Task: estimate the DFT-PBEsol result for PtPdNi2Ge4 (Pm) (+2.4% biaxial strain in the (001) plane).
Answer: cell volume per atom 14.9 Å3/atom

Task: estimate the DFT-PBE result for NiAs-type PtSb (P63/mmc) ((0001)-plane biaxial strain: +2%, cell clamped out of plane).
Answer: DOS within ~0.2 eV of E_F 0.491 states/eV per atom, average Fermi velocity 7.624 10⁵ m/s, strain energy 13.11 meV per atom and average in-plane normal stress (+ tensile, − compressive) 4.690 GPa

Q: What does r2SCAN+D3(BJ) give for SrSnO2 (P4mm)?
A: The calculated direct gap E_g,dir is 1.563 eV.

Q: What does GW (G0W0@PBE) give for B3 AlAs ((001)-plane biaxial strain: +2.25%, cell clamped out of plane)?
A: The calculated direct gap E_g,dir is 2.245 eV.
When unstrained AlAs (F-43m) is measured, the smallest direct gap is 3.13 eV (Γ point).

Q: What does PET-MAD-S 1.6+D3(BJ) (machine-learned potential) give for ordered LiBr0.5Cl0.5 (Fd-3m)?
A: The formation energy from the elements is -2.02 eV atom⁻¹.

Task: estimate the PET-OMat-S (machine-learned potential) result for CoZnO2 (P3m1) (+1.5% biaxial strain parallel to (0001)) (remark: not the ground state).
Answer: cell volume per atom 12.6 Å3/atom

Task: estimate the DFT-r2SCAN result for IrPt2NiGe2 (P-4m2) (remark: doubtful: it includes the strain energy of another functional's geometry).
Answer: formation energy from the elements -0.30 eV atom⁻¹

Q: What does DFT-r2SCAN give for FeCoPt2 (P4/mmm)?
A: The magnetic moment per atom is 1.46 μB per atom.

Q: What does rev-vdW-DF2 give for ordered PdSe1.5S0.5 (P21) (+1.5% biaxial strain parallel to (001))?
A: The cell volume per atom is 20.4 Å3/atom.

Task: estimate the DFT-PBEsol result for Mo (Im-3m).
Answer: bulk modulus 279 GPa
In the lab, Mo (Im-3m) shows a bulk modulus of 272 GPa (body-centred cubic, XRD in diamond-anvil cell).

Q: What does DFT-PBE give for Ba2FeTaO6 (P4/mmm) (remark: not the ground state)?
A: The DOS within ~0.2 eV of E_F is 0.229 states/eV per atom, the spin polarization near E_F is -59.05 % and the highest spin magnetic moment among all atomic sites is 3.561 μ_B.

Task: estimate the PBE+D3(BJ) result for alpha-HfNBr (4 GPa).
Answer: a 3.517 angstrom, lattice parameter b 4.076 angstrom, c-axis lattice parameter 8.035 angstrom, crystallographic density D_x 7.855 g/cm3, mean distance to the closest neighbouring atom 2.302 angstrom and shortest Hf–neighbor distance in the first coordination shell 2.106 angstrom
Measurements on HfNBr (Pmmn) find a = 3.561, b = 4.117, c = 8.644 Å (diffraction, on the paper's own axes).

Task: estimate the DFT-PBE result for ScGaAlN3 (P3m1).
Answer: cell volume per atom 9.9 Å3/atom

Task: estimate the DFT-PBE result for BiIn2GaSe6 (R3).
Answer: directional harmonic mean hole mass ⟨1/m_h*⟩⁻¹ 0.586 m₀

Task: estimate the DFT-r2SCAN result for Na3TaS4 (I-43m).
Answer: crystallographic density D_x 3.445 g/cm3, mean distance to the closest neighbouring atom 2.523 angstrom, a 7.144 angstrom and ⟨d⟩ from the Ta site to its 4 NNs 2.283 angstrom

Q: What does DFT-PBEsol give for KCoF3 (P4/mmm)?
A: The cell volume per atom is 13.0 Å3/atom.
Experiment gives KCoF3 (Pm-3m) a volume of 13.49 Å³/atom (diffraction).

Task: estimate the PET-OMAD-S (machine-learned potential) result for Li4Na2HgPb (P4/mmm).
Answer: bulk modulus 21 GPa

Task: estimate the PET-OMat-S (machine-learned potential) result for beta-quartz GeO2 (P6222) (remark: without LO-TO splitting).
Answer: maximum zone-center phonon frequency (no LO-TO splitting) 978 1/cm
Measurements on GeO2 (rutile, P42/mnm) find a highest zone-centre phonon of 870 cm⁻¹ (single crystal, nonpolarized backscattering Raman).

Task: estimate the DFT-PBEsol result for BaMgSe2 (R-3m) (6 GPa).
Answer: cell volume per atom 24.7 Å3/atom

Task: estimate the DFT-PBEsol result for CoFe (Cmmm) (uniaxial strain ∥ [100]: +3%).
Answer: DOS within ~0.2 eV of E_F 0.914 states/eV per atom, average Fermi velocity 3.597 10⁵ m/s, spin polarization near E_F -61.81 %, highest spin magnetic moment among all atomic sites 2.577 μ_B, strain energy 3.885 meV per atom and σ (uniaxial, tension positive) 3.905 GPa
As measured, unstrained CoFe (Pm-3m) has an ordered moment of 2.9 μB (for Fe, ordered alloy, neutron diffraction and magnetometer).

Q: What does DFT-PBEsol give for W2MoTaN4 (P3m1) (-3.6% uniaxial strain along [1-100], other dimensions held)?
A: The DOS within ~0.2 eV of E_F is 0.300 states/eV per atom and the σ (uniaxial, tension positive) is -27.00 GPa.

Q: What does PET-OMAD-S (machine-learned potential) give for WTaSeTe3 (Pm) (remark: doubtful: it includes the strain energy of another functional's geometry)?
A: The formation energy from the elements is -0.29 eV atom⁻¹.

Task: estimate the DFT-PBEsol result for PtNi3Ge2Si2 (Pm).
Answer: DOS within ~0.2 eV of E_F 0.308 states/eV per atom

Task: estimate the PBE+D3(BJ) result for ordered Sn0.75Ge0.25Se2 (C2/m).
Answer: crystallographic density D_x 5.947 g/cm3 and mean distance to the closest neighbouring atom 2.649 angstrom

Q: What does PBE+U give for Li2Mn2BiO6 (C2/m)?
A: The magnetic moment per atom is 0.64 μB per atom.

Q: What does Tersoff (force field) give for ordered Ge0.875Si0.125 (Pmm2)?
A: The lowest optical phonon frequency at Γ (imaginary shown as negative) is 109.7 1/cm.

Q: What does DFT-r2SCAN give for ordered Ta0.5Nb0.5C (P-6)?
A: The DOS within ~0.4 eV of E_F is 0.468 states/eV per atom.

Q: What does PET-OMAD-S (machine-learned potential) give for Ti2NbMoSi4 (Pmm2)?
A: The bulk modulus is 161 GPa.

Q: What does PBE+D3(BJ) give for tetragonal BiOCl (P4/nmm) (uniaxial strain ∥ [001]: +2%) (remark: without LO-TO splitting)?
A: The maximum zone-center phonon frequency (no LO-TO splitting) is 469 1/cm.

Task: estimate the MACE-MPA-0 (machine-learned potential) result for MoFe3Ge4 (R3) (remark: without LO-TO splitting).
Answer: maximum zone-center phonon frequency (no LO-TO splitting) 241 1/cm

Q: What does PBE+U give for double perovskite Tb2MnNiO6?
A: The formation energy from the elements is -2.86 eV atom⁻¹.

Task: estimate the DFT-PBEsol result for Mg3CdZn2O6 (Cm) (-1% biaxial strain parallel to (001)).
Answer: strain energy 1.230 meV per atom and average in-plane normal stress (+ tensile, − compressive) -1.564 GPa